WC-type TaC (P-6m2) by DFT-PBE -> total DOS at the Fermi energy 0.846 states/eV per atom, average electron speed at the Fermi level 3.691 10⁵ m/s
cubic diamond (C), ε_biax = +1.5% in the (001) plane by r²SCAN+D3(BJ)-ATM -> calculated direct band gap 5.489 eV; vs experimental value: unstrained C (diamond, Fd-3m): smallest direct gap 7.3 eV (298 K)
LaSc2S4I (P4/mmm) by DFT-PBE -> atomic volume 31 Å³ per atom
rhombohedral BiFeO3 (R3c), +1% biaxial strain in the (0001) plane by MACE-MPA-0 (machine-learned potential) -> atomic volume 13 Å³ per atom; vs experimental value: unstrained BiFeO3 (R3c): volume 12.47 Å³/atom (295 K, diffraction)
In3GaSe4 (No. 156) by PET-OMat-S+D3(BJ) (machine-learned potential) -> K_0 28 GPa
InAl2N3 (Cc), -0.75% biaxial strain in the (001) plane by DFT-PBEsol -> cell length a 9.665 Å, b-axis lattice constant 5.597 Å, c-axis lattice parameter 6.116 Å, density 4.944 g/cm³, mean nearest-neighbour distance 1.920 Å, shortest bond length from In to its first coordination sphere 2.123 Å
CSi3 (No. 6) by DFT-r2SCAN -> DOS near E_F (about ±0.4 eV) 0.165 states/eV per atom
Ga4Se3S (No. 156), sheared by +3.6% between the [11-20] and [0001] axes by r²SCAN+D3(BJ) -> hole effective mass (harmonic mean over directions) 0.365 m0, E_strained − E_unstrained 0.874 meV per atom, σ_shear 0.332 GPa
TiWO5 (No. 38) by PET-OMAD-S (machine-learned potential) -> atomic volume 13 Å³ per atom
HfGeSi4N8 (Pm), -1.2% biaxial strain in the (001) plane by DFT-PBE (remark: doubtful) -> hole effective mass (harmonic mean over directions) 1.362 m0
Cd3MnTe4 (No. 25) by DFT-r2SCAN -> net spin moment 0.0 Bohr magnetons per atom
Ti3NbSi2C2 (No. 47), at 16 GPa by PET-OMat-S (machine-learned potential) -> atomic volume 12 Å³ per atom
Sr3TiMoO7 (No. 107) by optB88-vdW -> DOS near E_F (about ±0.4 eV) 0.235 states/eV per atom
MnO (R-3m), -3% biaxial strain in the (0001) plane by PBEsol+U -> net spin moment 0.0 Bohr magnetons per atom
Au2PbP2 (Cmcm) by LAK (remark: doubtful: it includes the strain energy of another functional's geometry) -> formation enthalpy -0.1 eV/atom
Cd2AlIn3O8 (No. 166) by DFT-PBE -> cell length a 6.506 Å, c-axis lattice parameter 15.51 Å, density 6.348 g/cm³, mean nearest-neighbour distance 2.086 Å, shortest bond length from O to its first coordination sphere 1.998 Å, maximum first-shell bond length around oxygen 2.240 Å